First-principles data

crystal	symmetry	expt.	theory	remark	result
tetragonal SnFe₄Ti₂Si(2 0 1)	#123	-	r2SCAN	may be polar	surface energy 2.31 J/m2
tetragonal TiTl₄O₄(1 1 0)	#82	-	r2SCAN	-	surface energy 0.20 J/m2
Na2AlThHO4	I4/mcm	-	PBEsol	-	density 5.88 g/cm³
orthorhombic OsSbS	#43	OsSbS (P21/c): band gap = 1.2 eV (powder, 300 K, handbook value)	DD-RSH-CAM with spin-orbit coupling	-	theoretical band gap 1.05 eV
trigonal Pt₂Ta₂C	#164	-	r2SCAN	-	density 17.44 g/cm³; energy above competing phases 200 meV/atom; cohesive energy 7.54 eV/atom; states at Fermi level 0.80 per eV per atom
L12 InPt₃(2 1 1)	-	-	r2SCAN	-	work function 4.85 eV
Pt4CuAg2Au5	Amm2	-	r2SCAN	-	net moment 0.00 μB/atom
cubic GaPtFe₂	#216	-	r2SCAN	-	bulk modulus 184 GPa
BaYGaTaN3	Cmcm	-	r2SCAN	-	bulk modulus 95 GPa
PdBi3	P-3m1	-	r2SCAN	-	energy of formation -0.12 eV/atom
rhombohedral TaMg₂BiO₆	#146	-	r2SCAN	-	volume 11.9 Å³/atom
hexagonal TaPdBaKO₆(11-24)	#186	-	r2SCAN+rVV10	may be polar	surface energy 1.48 J/m2
orthorhombic Mo₆Mg₄O₁₅	#42	-	r2SCAN	-	energy of formation -2.29 eV/atom
MnAl2O4 spinel	Fd-3m	-	r2SCAN+U	-	net moment 0.00 μB/atom
monoclinic NbAlTe₂I₅	#12	-	r2SCAN+rVV10	-	net moment 0.00 μB/atom
monoclinic Ba₃CsI₆	#11	-	r2SCAN+rVV10	-	bulk modulus 16 GPa
SrLa7Ti8Sb8O48	P1	-	HSE06	the magnetic order is undecided	largest atomic moment 0.79 μB; magnetisation 0.01 T
tetragonal SnLa₂O	#129	-	r2SCAN+rVV10	-	net moment 0.00 μB/atom
rhombohedral Al₁₀Mg₃Ca₃Te₂₀	#146	-	r2SCAN	-	energy of formation -0.82 eV/atom
tetragonal In₂AgZrTh₄	#140	-	r2SCAN	-	density 10.20 g/cm³; cohesive energy 4.86 eV/atom; states at Fermi level 1.107 per eV per atom
monoclinic VO₅I	#3	-	r2SCAN+D4	-	volume 13.7 Å³/atom
monoclinic Gd₂LiSiB₃O₁₀	#7	-	r2SCAN	-	energy of formation -3.08 eV/atom
tetragonal Al₄Ru₁₀Ti₄CsAs₂	#139	-	r2SCAN	-	energy of formation -0.71 eV/atom
Tl4TiS4	P-1	-	r2SCAN+rVV10	-	net moment 0.00 μB/atom
trigonal Ti₃Tl₄O₈	#164	-	r2SCAN	-	density 6.39 g/cm³; energy above competing phases 52 meV/atom; cohesive energy 5.29 eV/atom
monoclinic W₅Mg₃LiNaN₁₀(0 0 1)	#6	-	the study of adsorption in HSE06 (starting from r2SCAN's structures)	on one of two sides that nearly tie	adsorption energy of H by HSE06 -1.22 eV; adsorption energy of Cl by HSE06 -1.18 eV; adsorption energy of H less that of Cl by HSE06 -0.04 eV
tetragonal Ta₃S₂	#139	-	r2SCAN+rVV10	-	exfoliation energy 35.6 meV/Å²; exfoliation energy without the dispersion term 8.7 meV/Å²
monoclinic Ca₅Ba₃Na₂B₆N₁₂(1 0 -1)	#10	-	r2SCAN	-	surface energy 1.09 J/m2
rhombohedral Al₂Sr₄Sb₂Se₃	#166	-	r2SCAN	-	volume 30.5 Å³/atom
rhombohedral CrFeO₃	#155	-	r2SCAN+U	-	largest atomic moment 3.92 μB; magnetisation 0.00 T; lead of parallel spins over the best other order -125 meV per magnetic atom
orthorhombic lithium metatantalate(0 1 0)	#62	-	r2SCAN	-	surface energy 0.70 J/m2
tetragonal ScCa₂SbN₄	#91	-	r2SCAN+rVV10	-	volume 12.7 Å³/atom